First-principles data

Ca12Gd5O36Ta5TiZr (space group P-1) / HSE06 / computed band-gap energy: 4.8 eV
Mo8N16Sc3 (space group P63/mmc) / r2SCAN / computed band-gap energy: 0.0 eV
OsSSi (space group Pmn21) / HSE06 / computed band-gap energy: 1.4 eV
AgGaMg2Te5Zn (space group C2221) / r2SCAN+rVV10 / computed band-gap energy: 1.7 eV
S2SmTl (space group R-3m) / HSE06 (remark: 4f levels left out) / computed band-gap energy: 2.2 eV
Al4KNb4O24Sr7 (space group P-43m) / r2SCAN / computed band-gap energy: 0.0 eV
Ba3BiO5 (space group P4/m) / HSE06 / computed band-gap energy: 0.3 eV
Hg11RuS8Te4 (space group P1) / r2SCAN+rVV10 / computed band-gap energy: 0.0 eV
NaO3Re (space group P21/m) / HSE06 / computed band-gap energy: 1.0 eV
Al7Ga2 (space group P-3m1) / r2SCAN / computed band-gap energy: 0.0 eV
CaF3O3Rb2Sb (space group R3m) / HSE06 / computed band-gap energy: 4.6 eV
CaMgN4Zr2 (space group R3m) / HSE06 / computed band-gap energy: 1.7 eV
tetragonal tantalum oxyphosphate / evGW0 / computed band-gap energy: 6.7 eV
MnSc3Zr4N8 (space group C222) / r2SCAN / computed band-gap energy: 0.0 eV
Tl2In2SeS3 (space group C2/c) / DD-RSH-CAM with spin-orbit coupling / computed band-gap energy: 2.2 eV; vs measured: band gap 2.18 eV (layered, TlInS2 structural analog, 300 K, optical transmission and reflection)
La2Bi4Al3Ir3O18 (space group P-3) / HSE06 / computed band-gap energy: 2.9 eV
gallium sesquisulfide (Ga2S3) (space group I41/amd) / r2SCAN / computed band-gap energy: 1.4 eV; vs measured: Ga2S3 (Cc): band gap 3.2 eV
O12Pb4TiZr (space group P21/c) / r2SCAN+rVV10 / computed band-gap energy: 0.7 eV
AlSb (space group F-43m) / HSE06 with spin-orbit coupling / computed band-gap energy: 1.5 eV; vs measured: band gap 1.62 eV (300 K)
Cu3S3Sb (space group Pnma) / HSE06+D3 / computed band-gap energy: 1.7 eV; vs measured: Cu3S3Sb (I-43m): band gap 1.0 eV (approximate)
indium monoselenide (InSe) (space group P-3m1) / HSE06 / computed band-gap energy: 1.0 eV; vs measured: InSe (phase not stated): band gap 1.26 eV (direct)
BiCs10Cu4LiNb4Te20 (space group C2) / HSE06 / computed band-gap energy: 0.8 eV
BiCa16FO31Si7 (space group Cm) / PBE0 / computed band-gap energy: 6.4 eV
Cd6(SH)S5Cl (space group Pmc21) / HSE06+D3 / computed band-gap energy: 2.4 eV
KC3ON4H (space group P21/c) / HSE06 / computed band-gap energy: 3.5 eV
AlLiMgO6Te (space group R3) / r2SCAN / computed band-gap energy: 3.8 eV
C4ReTi2W (space group P-6m2), spin polarisation off / r2SCAN / computed band-gap energy: 0.0 eV
MgNi7Ti4O16 (space group R-3m) / HSE06 / computed band-gap energy: 4.0 eV
Mg27S4Te23 (space group F-43m) / HSE06 / computed band-gap energy: 2.9 eV
Al3Cs3RbS8Tl (space group Cc) / HSE06 / computed band-gap energy: 2.7 eV
Ba13In14OSe12 (space group Cm) / HSE06 / computed band-gap energy: 0.0 eV
Pt4Si7 (space group P-43m) / r2SCAN / computed band-gap energy: 0.0 eV